Formula  Symmetry  Case  Theory  Remark  Valence band maximum below the vacuum level [eV]  measured
rhombohedral SnBiSbTe$_4$  R3m  freestanding sheet, 2-layer  r²SCAN  doubtful  4.93  -
InGaPAs  Cm  (010) surface, 10.2 Å film  GGA-PBE  -  4.99  -
Si$_2$N$_2$O  -  (110)-oriented film, thickness of about 9 Å, with substitution of the outermost N by As  GGA-PBEsol  -  5.51  -
trigonal SnSi$_3$ (11-20) surface  P3m1  film thickness: 12.2 Å, termination: H  r²SCAN  -  4.55  -
orthorhombic WMoS$_4$  Pmma  freestanding sheet, 3-layer  PBE+D3(BJ)  -  5.25  -
orthorhombic CsKTe$_3$ (110) surface  Cmc2$_1$  slab thickness = 13.9 Å  HSE06@PBE  -  4.78  -
rutile HfO$_2$ (100) surface  -  slab thickness = 12.1 Å  LDA  -  7.85  -
Li3Bi  P63/mmc  (0001) surface, 4.2 Å film  GGA-PBE  -  2.95  Li3Bi (Fm-3m): ionisation energy 3.6 eV (photoemissive threshold)
Si$_3$N$_4$  -  (0001)-oriented film, thickness of about 7 Å, with substitution of the outermost N by Sb  revPBE+D3(BJ)  -  5.02  -
trigonal ZrSSe  P3m1  freestanding sheet, 1L  HSE06@PBE  doubtful  6.26  -
tetragonal CsPbBr$_3$ (100) surface  I4/mcm  slab thickness = 8.3 Å  LDA  -  6.50  CsPbBr3 (orthorhombic perovskite, Pnma): ionisation energy 6.53 eV (film, UPS with fitted band onset)
zinc blende BP (110) surface  F-43m  slab thickness = 6.4 Å  SCAN  -  6.03  -
trigonal Ga$_2$AlAs$_2$Sb (11-20) surface  P3m1  slab thickness = 8.4 Å  GGA-PBEsol  -  4.94  -
alpha-CdSO4 (100) surface  -  16.3 Å slab  GGA-PBE  -  7.62  -
cubic MgTe (001) surface  Fm-3m  slab thickness = 17.9 Å  LDA  -  5.10  -
Ag2AlGaAs2I2  C2  (100) surface, 9.2 Å film  HSE06@PBE  -  5.25  -
CaZn2P2  P-3m1  (11-20) surface, 8.0 Å film  r²SCAN  -  4.35  CaZn2P2 (P-3m1): ionisation energy 5 eV (powder, photoelectron yield spectroscopy)
orthorhombic SnGeSe$_2$  Pmc2$_1$  freestanding sheet, 1L  r2SCAN+rVV10  doubtful  4.88  -
PdPtBr4  -  sheet  GGA-PBEsol  doubtful  5.96  -
Ba$_2$SnO$_4$  -  (001)-oriented film, thickness of about 13 Å, with substitution of the outermost Ba by Sr  HSE  -  5.61  -
tetragonal SnPb$_3$O$_4$  I4mm  freestanding sheet, 3-layer  r2SCAN+rVV10  doubtful  2.96  -
alpha-cristobalite SiO$_2$ (100) surface  -  slab thickness = 10.2 Å  GGA-PBE  -  7.12  SiO2 (amorphous): ionisation energy 9.4 eV
orthorhombic In$_3$P$_2$Sb (010) surface  Imm2  slab thickness = 19.4 Å  AM05  -  4.45  -
monoclinic HfTiO$_4$ (001) surface  C2/m  slab thickness = 7.2 Å  GGA-PBEsol  -  6.20  -